DFT results

As measured, ScCu2In (Fm-3m) has a volume of 16.09 Å³/atom (diffraction). Heusler ScCu2In [Fm-3m] was studied in DFT-LDA, where its mean atomic volume equals 15.1 Å3/atom.
Within PET-OMat-S (machine-learned potential), BaPbV2Se6 [P-6m2, No. 187] (pressurized to 4 GPa) is found to have a mean atomic volume of 23.0 Å3/atom.
Within DFT (PBEsol), Ti3WSi8 [Amm2, No. 38] is found to have a mean atomic volume of 13.9 Å3/atom.
Ge2BiSbTe5 [Cm, No. 8] was studied in PET-OMat-S (machine-learned potential), where its mean atomic volume equals 33.2 Å3/atom.
Within r2SCAN meta-GGA, Cd3In [Pm-3m, No. 221] is found to have a mean atomic volume of 22.7 Å3/atom.
Within GFN1-xTB (tight binding), Ga5AlN6 [Cm, No. 8] is found to have a mean atomic volume of 12.8 Å3/atom.
Within DFT (PBEsol), CdHfSi2O7 [C2, No. 5] ((100) in-plane biaxial strain of -2.4%) is found to have a mean atomic volume of 11.9 Å3/atom.
As measured, InSb (F-43m) has a volume of 33.85 Å³/atom (diffraction). Within CHGNet 0.3.0+D3(BJ) (machine-learned potential), zincblende indium antimonide [F-43m, No. 216] is found to have a mean atomic volume of 35.3 Å3/atom.
Measurements on unstrained GaBO3 (R-3c) find a volume of 8.53 Å³/atom (100 K, diffraction). Within MACE-MPA-0 (machine-learned potential), calcite-type GaBO3 [R-3c] (+3% biaxial strain in the (0001) plane) is found to have a mean atomic volume of 9.3 Å3/atom.
In the lab, unstrained SiC (P3m1) shows a volume of 10.34 Å³/atom (diffraction). 19H-SiC [P3m1] (+4.5% uniaxial strain along [0001]) was studied in MACE-MPA-0 (machine-learned potential), where its mean atomic volume equals 11.0 Å3/atom.
Within MACE-MPA-0 (machine-learned potential), AgIn [P3m1, No. 156] ((0001) in-plane biaxial strain of +2.4%) is found to have a mean atomic volume of 22.1 Å3/atom.
Within r2SCAN meta-GGA, Mg2Cd3ZnTe6 [C222, No. 21] is found to have a mean atomic volume of 33.5 Å3/atom.
Within CHGNet 0.3.0 (machine-learned potential), ordered Hf0.5Ti0.5GeSi [F222, No. 22] ((010) in-plane biaxial strain of -1.6%) is found to have a mean atomic volume of 16.3 Å3/atom.
Experiment gives unstrained Li2SO4 (P21/c) a volume of 11.70 Å³/atom (diffraction). beta-Li2SO4 [P21/c] (-2.25% uniaxial strain along [010]) was studied in r2SCAN+D3(BJ), where its mean atomic volume equals 11.3 Å3/atom.
Within SevenNet-0 (machine-learned potential), Ti2InN MAX phase (-0.75% uniaxial strain parallel to [11-20]) is found to have a mean atomic volume of 14.5 Å3/atom.
CsInNb2O7 [P4/mmm, No. 123] was studied in DFT (PBEsol), where its mean atomic volume equals 15.0 Å3/atom.
InTaN2O [C2/m, No. 12] (pressurized to 3 GPa) was studied in PET-OMat-S (machine-learned potential), where its mean atomic volume equals 12.3 Å3/atom.
W2O3S3 [Cmm2, No. 35] (pressurized to 2 GPa) was studied in rev-vdW-DF2, where its mean atomic volume equals 20.4 Å3/atom.
Sn6SSe5 [P2/m, No. 10] was studied in SevenNet-l3i5 (machine-learned potential), where its mean atomic volume equals 27.3 Å3/atom.
ordered BaZr0.5Ti0.5O3 [Pmm2, No. 25] was studied in MACE-MPA-0 (machine-learned potential), where its mean atomic volume equals 14.5 Å3/atom.
Within DFT (PBEsol), MnFe3Ni3Co [Pmm2, No. 25] (pressurized to 9 GPa) is found to have a mean atomic volume of 10.5 Å3/atom.
Within DFT (PBEsol), L1₁-ordered PtCu is found to have a mean atomic volume of 13.4 Å3/atom.
Within PET-OMAD-S (machine-learned potential), Ge2SiN4 [Cc, No. 9] ((001) in-plane biaxial strain of +0.75%) is found to have a mean atomic volume of 10.8 Å3/atom.
When unstrained NbNi3 (Pmmn) is measured, the volume is 12.32 Å³/atom (diffraction). δ-NbNi3 ((001) in-plane biaxial strain of -0.75%) was studied in PET-MAD-S 1.6 (machine-learned potential), where its mean atomic volume equals 12.0 Å3/atom.
Within MACE-MPA-0 (machine-learned potential), K2SnBr6 [Fm-3m] (at 2 GPa) is found to have a mean atomic volume of 31.2 Å3/atom.
Hf2ZrSiSe8 [Amm2] (at 0.5 GPa) was studied in PBE+D3(BJ), where its mean atomic volume equals 24.3 Å3/atom.
When TiO2 (P42/mnm) is measured, the volume is 10.41 Å³/atom (diffraction). titanium dioxide (TiO2) [R32, No. 155] was studied in DFT (PBE), where its mean atomic volume equals 23.4 Å3/atom.
As measured, PbTiO3 (P4mm) has a volume of 12.62 Å³/atom (298 K, diffraction). Within optB88-vdW+U, cubic lead titanate [Pm-3m, No. 221] (optimization started from an orthorhombic Pmmm cell) is found to have a mean atomic volume of 12.6 Å3/atom.
When PbHfO3 (Pbam) is measured, the volume is 14.10 Å³/atom (100 K, diffraction). Within PBE+rVV10L, cubic lead hafnate [Pm-3m, No. 221] (optimization started from an orthorhombic Pmmm cell) is found to have a mean atomic volume of 14.2 Å3/atom.
Within MACE-MPA-0 (machine-learned potential), Ta5Nb2Ru7 [P4/mmm, No. 123] ((001) in-plane biaxial strain of +1.5%) is found to have a mean atomic volume of 16.4 Å3/atom.
Experimentally, AlN (P63mc) has a volume of 10.43 Å³/atom (diffraction). aluminum nitride (AlN) [F-43m, No. 216] was studied in DFT (PBEsol), where its mean atomic volume equals 10.5 Å3/atom.
Within DFT (PBE), TiTaGe4 [F222, No. 22] ((100) in-plane biaxial strain of -0.5%) is found to have a mean atomic volume of 16.2 Å3/atom.